At the PET-MAD-S 1.6 (machine-learned potential) level, Zn3SiTe (Pmmm, orthorhombic) (remark: doubtful: it relaxed to a cell whose proportions differ from the given one's by over 8%) shows a bulk modulus of 47 GPa. According to DFT (r2SCAN), WCo3GeSi3 (R3, rhombohedral) has a density of states within about 0.2 eV of the Fermi level of 0.706 states/eV per atom. At the DFT-PBEsol level, HfGeO4 (Cmmm) (-2.4% biaxial strain in the (010) plane, other dimensions held) shows a mean distance to the nearest neighbour of 1.893 Å, a shortest distance from Ge to its first shell of neighbours of 1.832 Å and a longest distance from Ge to its first shell of neighbours of 1.931 Å. At the HSE06@PBE level, Li6NBr3 (C2/m, monoclinic) shows a calculated smallest direct gap of 3.483 eV. According to PBE0@PBE, demicheleite-(Br) (bismuth sulfobromide) (Pnma, orthorhombic) (uniaxial [010] strain of +1.5%) has a calculated smallest direct gap of 3.367 eV. As measured, BiSBr (Pnma) has a smallest direct gap of 2.03 eV (film, photothermal deflection spectroscopy). According to DFT-PBEsol, ScInO3 (P6_3/mmc, hexagonal) has a calculated smallest direct gap of 2.365 eV. At the PET-MAD-S 1.6 (machine-learned potential) level, ZrTa3Si4 (Pm) (remark: without LO-TO splitting) shows a highest zone-center phonon frequency of 462 cm-1. At the revTPSS level, Pd3Au3Sn2 (R-3m, rhombohedral) shows a density of states within about 0.2 eV of the Fermi level of 0.391 states/eV per atom.